Simulation summary

Compound & Space group & Functional & Result & observed \\
\hline
elpasolite K$_2$LiAlF$_6$ & - & PBEsol, Reuss's bound at 300 K & B$_R$ (300 K, PBEsol) 44 GPa & - \\
BaSrFe$_4$O$_8$ & P-31m & r²SCAN & maximum local magnetic moment 3.47 μ_B; μ_0M_s 0.00 T; energetic preference for ferromagnetism over the lowest-lying alternative ordering -460 meV per magnetic atom & - \\
RbVCl$_3$ & P6$_3$/mmc & HSE & computed lowest direct bandgap 4.44 eV; theoretical density 3.00 g cm⁻³ & - \\
MoO(PO$_4$) & Cc & r²SCAN+U & theoretical density 3.96 g cm⁻³; E$_{hull}$ (compound itself excluded from the hull) 6 meV/atom & MoO(PO4) (P4/n): density 4.06 g/cm³ (single crystal, directly measured density) \\
Zr$_2$N$_2$S & P6$_3$/mmc & GGA-PBE & modulus of rigidity 71 GPa; modulus of elasticity in tension 186 GPa & - \\
Al2Se3 & P1 & HSEsol & V/N 24.6 Å3/atom & Al2Se3 (Cc): volume 24.63 Å³/atom (diffraction) \\
Hf$_4$C$_3$Br$_2$ & P-3m1 & r²SCAN+rVV10 & monolayer ionization potential 3.36 eV; vacuum level difference across the freestanding monolayer 0.00 eV; computed E$_g$(monolayer) − E$_g$(bulk) 0.00 eV; net magnetic moment per unit area of a freestanding monolayer 0 μB per nm²; exfoliation energy per unit area 20.1 meV Å⁻² & - \\
MnI$_2$ & P6$_3$mc & r²SCAN+U & theoretical density 4.73 g cm⁻³ & MnI2 (hexagonal, P-3m1): density 5.04 g/cm³ (298 K) \\
KPdCl$_3$ & Cmcm & r²SCAN & V/N 23.4 Å3/atom & - \\
TiCCl$_4$F$_4$ & P-1 & r²SCAN+rVV10 & computed VBM–CBM gap 3.38 eV & - \\
GdMnC2 & Amm2 & r²SCAN & E$_f$ -0.33 eV per atom & - \\
Na$_{11}$Pt$_2$Au$_7$ & C2/m & r²SCAN & E$_f$ -0.31 eV per atom & - \\